PET-OMat-S (machine-learned potential) predicts that ferroselite (FeSe$_2$) (uniaxially strained by +1% along [001]) has a strain energy per atom of 1.103 meV per atom and an applied uniaxial stress (σ > 0 for tension) of 2.102 GPa.
DFT (PBEsol) predicts that cubic Laves phase ZrMo$_2$ has a DOS within ~0.2 eV of E$_F$ of 0.531 states/eV per atom, an unscreened plasma energy averaged over polarisation directions of 5.129 eV and a (ρλ)_avg over directions of 11.40 10⁻¹⁶ Ω m².
PET-OMAD-S (machine-learned potential) predicts that Au$_2$Na [Fd-3m] has a polycrystalline shear modulus in the Voigt-Reuss-Hill approximation of 29.65 GPa, a Hill-averaged Young's modulus of 79.48 GPa, an elastic stiffness c11 of 110.4 GPa, an elastic stiffness c12 of 69.22 GPa, an elastic stiffness c44 of 37.88 GPa and a Poisson's ratio (Voigt–Reuss–Hill average) of 0.340.
PBE+rVV10L gives NbP [P-6m2] a DOS within ~0.2 eV of E$_F$ of 0.252 states/eV per atom, a Fermi velocity averaged over the Fermi surface of 3.112 10⁵ m/s, an unscreened plasma energy averaged over polarisation directions of 2.154 eV, an intraband plasma frequency ω$_p$ (E ∥ ab) of 1.879 eV, a bare c-axis plasma frequency ω$_p$,c of 2.617 eV and a (ρλ)_avg over directions of 44.07 10⁻¹⁶ Ω m².
r2SCAN meta-GGA predicts that LuAuGe [P63mc] (at 12 GPa) has a ρ$_{0λ}$ along c of 134.1 10⁻¹⁶ Ω m².
PET-OMAD-S (machine-learned potential) gives HfNbC2 [I41/amd] an average volume per atom of 12 Å3/atom.
Experimentally, unstrained NbN (P63/mmc) has a volume of 10.55 Å³/atom (diffraction). r2SCAN meta-GGA predicts that delta′-NbN [P63/mmc] (-1% biaxial strain in the (0001) plane) has an average volume per atom of 10 Å3/atom.
DFT (PBEsol) gives CuRu$_3$ [P-6m2] a (ρλ)_avg over directions of 6.338 10⁻¹⁶ Ω m², a product of resistivity and electron mean free path in the ab plane of 5.441 10⁻¹⁶ Ω m², a ρ$_{0λ}$ along c of 9.460 10⁻¹⁶ Ω m², a Poisson's ratio (Voigt–Reuss–Hill average) of 0.291, an isotropic aggregate V$_P$ of 6.260 km s⁻¹ and a shear sound speed (polycrystalline) of 3.397 km s⁻¹.
Experiment gives ZnO (P63mc) a band gap of 3.37 eV (wurtzite, bulk). rSCAN predicts that wurtzite ZnO has a calculated electronic band gap of 1.2 eV.
HSE06 hybrid DFT gives ZrPtSi [F-43m] a calculated smallest direct gap of 2.544 eV.
PBE0@PBE gives MgCdSe2 [P-4m2] a calculated smallest direct gap of 3.108 eV.
In experiments on unstrained B (β-rhombohedral, R-3m), the electron mass is 4.5 m_e. PBEsol+D3(BJ) predicts that alpha-B [R-3m] (-2.4% equibiaxial strain in (10-10), other strain components zero) has an electron band mass of 1.20 m₀.